Simulation summary

monoclinic Se2SnTe6Zr3 (P2/m) by DFT-HSE06 → mean density of states in a window of roughly ±0.4 eV centred on EF 0.229 states/eV per atom
monoclinic ordered RbTe0.75Se0.25 (Pm) by DFT-HSE06 → calculated Eg (direct) 1.771 eV, optical transition energy (median) 5.730 eV
Sr3SnS (Pm-3m) by DFT-HSE06 → volume 36 Å^3/atom
orthorhombic Co5MoRuTa (Pmm2) by r²SCAN+rVV10 → mean density of states in a window of roughly ±0.2 eV centred on EF 0.734 states/eV per atom
ZrCd2Sb (I-4m2), on the lattice of ZrZn2Sb by HSEsol → mean density of states in a window of roughly ±0.2 eV centred on EF 0.280 states/eV per atom, ⟨vF⟩ 6.304 10⁵ m/s
trigonal LaO6SbZr (P312) by DFT-r2SCAN → formation enthalpy -3.0 eV/atom
ZrRhPdPt (Pmmm) by OFR2 → formation enthalpy -0.9 eV/atom
hexagonal PuSi2 (plutonium disilicide) (P6/mmm) by DFT (LDA) (remark: not the ground state) → volume 17 Å^3/atom [experiment: PuSi2 (I41/amd): volume 17.99 Å³/atom (diffraction)]
rhombohedral Sb2Se3 (antimony triselenide) (R-3c) by DFT-HSE06 → calculated electronic band gap 0.6 eV [experiment: Sb2Se3 (phase not stated): band gap 1.2 eV (direct, approximate)]
tetragonal BaHLaS2 (P4/nmm) by PET-MAD-S 1.6 (machine-learned potential) → formation enthalpy -1.9 eV/atom
Hf5Si2N3 (R-3m) by DFT-PBEsol → mean density of states in a window of roughly ±0.2 eV centred on EF 0.302 states/eV per atom
trigonal SeSn3Te2 (P-3m1), P-3m1 atomic arrangement with 17% mixed pairs by DFT-PBEsol → energy relative to the P-3m1 ordering with 33% unlike pairs 1.036 meV atom⁻¹
trigonal PtSe2Te2Ti (P3m1), +1.5% [1-100] uniaxial strain by r²SCAN+D3(BJ) → volume 25 Å^3/atom
orthorhombic STeW (Aem2), constrained to the HfSTe lattice by r²SCAN+rVV10 → mean density of states in a window of roughly ±0.2 eV centred on EF 0.424 states/eV per atom
hexagonal Ga2N6Na3Tl3 (P-6) by SevenNet-l3i5 (machine-learned potential) → modulus of rigidity (Hill average) 24.00 GPa, isotropic Young's modulus in the Voigt–Reuss–Hill (VRH) scheme 63.09 GPa, elastic constant C11 85.43 GPa, elastic constant C12 51.45 GPa, elastic constant C13 26.48 GPa, elastic constant C33 132.0 GPa
tetragonal Ga2Y3Zn (I4/mmm), +1.5% biaxial strain parallel to (001) by vdW-DF-cx → calculated electronic band gap 0.0 eV
monoclinic C7H4BrNSe (P21) by DFT (LDA) → calculated electronic band gap 2.3 eV
monoclinic YP5 (yttrium pentaphosphide) (P21/m), +1% [100] uniaxial strain by DFT-HSE06 → volume 20 Å^3/atom
foordite (Nb2O6Sn) by DFT-r2SCAN → volume 13 Å^3/atom [experiment: volume 12.87 Å³/atom (diffraction)]
cubic ZrS (zirconium monosulfide) (F-43m) by MS0 → volume 24 Å^3/atom [experiment: ZrS (P4/nmm): volume 19.88 Å³/atom (diffraction)]
orthorhombic N2OTi2 (Cmc21) by GW (G0W0 from HSE06) → calculated electronic band gap 3.8 eV
monoclinic ordered InP0.5As0.5 (Pm), under biaxial strain of +1.5% in the (100) plane, other dimensions fixed by DFT-HSE06 → calculated electronic band gap 0.7 eV
orthorhombic AgLi2Sr (Cmcm) by PET-OMat-S (machine-learned potential) → modulus of rigidity (Hill average) 10.88 GPa, isotropic Young's modulus in the Voigt–Reuss–Hill (VRH) scheme 27.88 GPa, polycrystalline Poisson's ratio ν (Hill average) 0.282, longitudinal sound velocity vl (polycrystalline) 3.294 km s⁻¹, vt (polycrystal) 1.816 km s⁻¹, elastic Debye temperature θD 202.5 K
Na4TeO5 (I4), +1% biaxial strain in the (110) plane, other dimensions held by DFT-HSE06 → calculated Eg (direct) 3.758 eV, strain energy 0.856 meV atom⁻¹, mean in-plane stress σ∥ (positive = tensile) 1.036 GPa